First-principles data

| Formula | Space group | System | Functional | Mean atomic volume [Å³ per atom] | observed |
|---|---|---|---|---|---|
| Lu2Sc4TaO12 | P1, no. 1 | - | HSE06 | 11.9 | - |
| Pt2B | P63/mmc, no. 194 | - | LDA | 12.3 | - |
| BaTiF6 | R-3m, no. 166 | - | PBEsol | 14.1 | - |
| chalcopyrite CdGeP2 | - | uniaxially strained by -1.5% along [001] | PET-OMat-S (machine-learned potential) | 23.0 | unstrained CdGeP2 (I-42d): volume = 22.15 Å³/atom (diffraction) |